Simulation summary

Compound; Space group; Functional; Remark; Bulk modulus [GPa]; measured
Hf2Ti2CN3; R3m; PET-OMat-S (machine-learned potential); -; 250; -
WNb2VO8; Pmmm; MACE-MPA-0 (machine-learned potential); doubtful: it relaxed to a cell whose proportions differ from the given one's by over 8%; 158; -
Y2Ni2Ge; Immm; PET-OMat-S (machine-learned potential); -; 93; -
ordered ZnTe0.25Se0.75; P-43m; DFT-PBEsol; -; 61; -
ordered Sn0.75Si0.25O2; C2/m; SevenNet-l3i5+D3(BJ) (machine-learned potential); -; 196; -
rhombohedral bismuth selenide; R-3m; DFT (LDA); -; 52; bulk modulus 53 GPa (rhombohedral tetradymite, 300 K, high-pressure powder XRD)
HfZrTi2Si8; Cm; PET-MAD-S 1.6 (machine-learned potential); -; 128; -
Rb3PtO2; P42/mnm; DFT-PBE; -; 27; -
Mn2NbVO7; Cm; MACE-MPA-0 (machine-learned potential); -; 97; -
Sc2B2S5O; C2; DFT-PBE; -; 72; -
SiS2O6; P21/c; SevenNet-l3i5 (machine-learned potential); -; 38; -
In2Ga2AlSb5; Cm; MACE-MPA-0 (machine-learned potential); -; 46; -
SnHf2SiO8; Pmmm; DFT (r2SCAN); -; 240; -
Nb2Mo3; C2/m; DFT-PBEsol; -; 242; -
Ag2AlGaTe4; I-4; DFT-PBEsol; -; 50; -
Li7Mg; Im-3m; MEAM (force field); -; 8; -